Task: estimate the PBEsol result for Hf3Y2N4 (P-3m1).
Answer: volume 14 Å³ per atom

Q: What does TPSS give for CsCl-type RuTi (-1% [111] uniaxial strain)?
A: The volume is 14 Å³ per atom.
When unstrained RuTi (Pm-3m) is measured, the volume is 14.47 Å³/atom (diffraction).

Q: What does PBEsol give for TiSc3O2 (P6_3/mmc) (P = 6 GPa)?
A: The volume is 13 Å³ per atom.

Task: estimate the r2SCAN result for In5GaAs3Sb3 (Pmm2) (+1.2% [100] uniaxial strain).
Answer: volume 31 Å³ per atom

Q: What does PET-OMAD-S (machine-learned potential) give for Nb5Se4 (I4/m) (-1.5% [100] uniaxial strain)?
A: The volume is 18 Å³ per atom.

Q: What does PET-MAD-S 1.6 (machine-learned potential) give for Ga4AgCuNi6 (I4/mmm) (+2% equibiaxial strain in (100))?
A: The volume is 12 Å³ per atom.

Task: estimate the r2SCAN result for PdRhLa2B2N2 (P-4m2).
Answer: volume 14 Å³ per atom

Q: What does r2SCAN give for Cu3NO3Se (R3c)?
A: The volume is 13 Å³ per atom.

Q: What does PBEsol give for Al2TaTi3N2 (P3m1)?
A: The volume is 13 Å³ per atom.

Task: estimate the r2SCAN result for InHf8 (I4/mmm).
Answer: volume 22 Å³ per atom

Task: estimate the LDA result for AlCuAgPt (Pmmm).
Answer: volume 14 Å³ per atom

Q: What does PBEsol give for Cd2GeSiP4 (I-4)?
A: The volume is 22 Å³ per atom.

Task: estimate the rVV10 result for Hf4Se5S3 (Pm) (Pm-ordered, unlike-pair fraction 54%).
Answer: volume 25 Å³ per atom

Task: estimate the r2SCAN result for InCuCo (I4mm) (P = 8 GPa).
Answer: volume 13 Å³ per atom

Q: What does r2SCAN give for Ba3As2Sb (P-62m)?
A: The volume is 39 Å³ per atom.

Q: What does vdW-DF3-opt2 give for Ca2Pt2Zn (Immm)?
A: The volume is 21 Å³ per atom.

Task: estimate the r2SCAN+rVV10 result for Ir2PbGa2 (P63/mmc).
Answer: volume 18 Å³ per atom

Task: estimate the r2SCAN result for AlInPAs (Pmm2).
Answer: volume 24 Å³ per atom

Task: estimate the optB88-vdW result for Sc4BAs2 (I4/mmm).
Answer: volume 20 Å³ per atom

Task: estimate the r2SCAN+rVV10 result for A15 V3Au (Pm-3n).
Answer: volume 14 Å³ per atom
Experiment gives V3Au (Pm-3m) a volume of 15.57 Å³/atom (diffraction).

Task: estimate the r2SCAN+SOC result for ZnPd2Ag (P4/mmm) (input structure: Cmmm, No. 65).
Answer: volume 15 Å³ per atom

Task: estimate the HSE06 result for SnZn3Ir4 (I4/mmm).
Answer: volume 14 Å³ per atom

Q: What does HSE06 give for cubic GeTe (P = 4 GPa) (remark: doubtful: the result may have an error that comes from the set-up or the analysis)?
A: The volume is 25 Å³ per atom.
When GeTe (Fm-3m) at ambient pressure is measured, the volume is 27.16 Å³/atom (diffraction).

Q: What does HSE06 give for ZrRuCoSi2 (F222)?
A: The volume is 14 Å³ per atom.